DFT results

We ran mBJ on ramsdellite TiO₂ and found that its onset of the high-absorption region (α ≥ 10/μm) is 3.923 eV, its 589 nm reflectivity is 16.83 %, its refractive index at a wavelength of 589 nm is 2.391, its k (589 nm) is 0.000, its refractive index at a wavelength of 193 nm is 2.312 and its k (193 nm) is 1.480. As measured, TiO2 (anatase, I41/amd) has a refractive index of 2.55 (in air). When Lu₂SrF₈ [C2/m] is calculated with HSE06, the onset of the high-absorption region (α ≥ 10/μm) is 10.70 eV, the 589 nm reflectivity is 4.111 %, the refractive index at a wavelength of 589 nm is 1.509, the k (589 nm) is 0.000, the refractive index at a wavelength of 193 nm is 1.586 and the k (193 nm) is 0.000. When Cd2Zn4S3Se3 [Cm] is calculated with v2-sregTM, the onset of the high-absorption region (α ≥ 10/μm) is 3.034 eV, the 589 nm reflectivity is 22.64 %, the refractive index at a wavelength of 589 nm is 2.794, the k (589 nm) is 0.226, the refractive index at a wavelength of 193 nm is 1.954 and the k (193 nm) is 2.119. We ran PBEsol on GaAlMgGeN₄ [Ima2] and found that its onset of the high-absorption region (α ≥ 10/μm) is 3.601 eV, its 589 nm reflectivity is 18.08 %, its refractive index at a wavelength of 589 nm is 2.474, its k (589 nm) is 0.110, its refractive index at a wavelength of 193 nm is 2.817 and its k (193 nm) is 1.377. We ran mBJ on Ag₄ZnMgSi₂S₈ [Amm2] and found that its onset of the high-absorption region (α ≥ 10/μm) is 3.991 eV, its 589 nm reflectivity is 15.59 %, its refractive index at a wavelength of 589 nm is 2.305, its k (589 nm) is 0.000, its refractive index at a wavelength of 193 nm is 2.357 and its k (193 nm) is 1.135. We ran HSE06 on Be₈SeO₇ [P3m1] and found that its onset of the high-absorption region (α ≥ 10/μm) is 7.317 eV, its 589 nm reflectivity is 8.790 %, its refractive index at a wavelength of 589 nm is 1.843, its k (589 nm) is 0.000, its refractive index at a wavelength of 193 nm is 2.151 and its k (193 nm) is 0.010. We ran r2SCAN on Au₂KPSe₄ [I222] and found that its onset of the high-absorption region (α ≥ 10/μm) is 2.547 eV, its 589 nm reflectivity is 24.92 %, its refractive index at a wavelength of 589 nm is 2.984, its k (589 nm) is 0.159, its refractive index at a wavelength of 193 nm is 2.059 and its k (193 nm) is 1.327. We ran HSE06+D3 on AlGaGe2S6 [P312] and found that its onset of the high-absorption region (α ≥ 10/μm) is 3.113 eV, its 589 nm reflectivity is 21.30 %, its refractive index at a wavelength of 589 nm is 2.714, its k (589 nm) is 0.000, its refractive index at a wavelength of 193 nm is 2.811 and its k (193 nm) is 1.573. When Hg₂Zn₂Cd₂S₃Se₃ [Cm] is calculated with r2SCAN, the onset of the high-absorption region (α ≥ 10/μm) is 2.438 eV, the 589 nm reflectivity is 22.92 %, the refractive index at a wavelength of 589 nm is 2.797, the k (589 nm) is 0.314, the refractive index at a wavelength of 193 nm is 1.966 and the k (193 nm) is 1.946. When kesterite ZnCu₂GeS₄ is calculated with r2SCAN, the onset of the high-absorption region (α ≥ 10/μm) is 1.887 eV, the 589 nm reflectivity is 31.49 %, the refractive index at a wavelength of 589 nm is 3.223, the k (589 nm) is 0.992, the refractive index at a wavelength of 193 nm is 2.789 and the k (193 nm) is 1.424. In experiments on it, the refractive index is 2.65 (at 886 nm, variable-angle spectroscopic ellipsometry). We ran HSE06 on NaLiTi2Ir2Sn2 [P-4m2] and found that its onset of the high-absorption region (α ≥ 10/μm) is 2.209 eV, its 589 nm reflectivity is 45.38 %, its refractive index at a wavelength of 589 nm is 5.126, its k (589 nm) is 0.127, its refractive index at a wavelength of 193 nm is 1.691 and its k (193 nm) is 2.605. We ran r2SCAN+D3(BJ) on SbAsSSe₂ [Cm] and found that its onset of the high-absorption region (α ≥ 10/μm) is 1.345 eV, its 589 nm reflectivity is 52.58 %, its refractive index at a wavelength of 589 nm is 4.993, its k (589 nm) is 2.490, its refractive index at a wavelength of 193 nm is 0.980 and its k (193 nm) is 1.693. We ran mBJ on a S atom occupying an O lattice site (S(O)) (2-fold site) in In₆TeO₁₂ [R-3] (doped with 4.17% sulfur) and found that its onset of the high-absorption region (α ≥ 10/μm) is 4.340 eV, its 589 nm reflectivity is 9.666 %, its refractive index at a wavelength of 589 nm is 1.902, its k (589 nm) is 0.000, its refractive index at a wavelength of 193 nm is 2.088 and its k (193 nm) is 0.412. We ran PBEsol on VNbTa₂O₁₀ [P-4m2] and found that its onset of the high-absorption region (α ≥ 10/μm) is 3.004 eV, its 589 nm reflectivity is 20.29 %, its refractive index at a wavelength of 589 nm is 2.639, its k (589 nm) is 0.005, its refractive index at a wavelength of 193 nm is 1.649 and its k (193 nm) is 1.482. We ran mBJ on CdLiAgSiS₄ [I-4] and found that its onset of the high-absorption region (α ≥ 10/μm) is 4.116 eV, its 589 nm reflectivity is 14.30 %, its refractive index at a wavelength of 589 nm is 2.216, its k (589 nm) is 0.000, its refractive index at a wavelength of 193 nm is 2.293 and its k (193 nm) is 1.059. We ran HISS on delafossite AgAlO2 [R-3m] and found that its onset of the high-absorption region (α ≥ 10/μm) is 5.000 eV, its 589 nm reflectivity is 13.07 %, its refractive index at a wavelength of 589 nm is 2.133, its k (589 nm) is 0.000, its refractive index at a wavelength of 193 nm is 2.461 and its k (193 nm) is 1.999.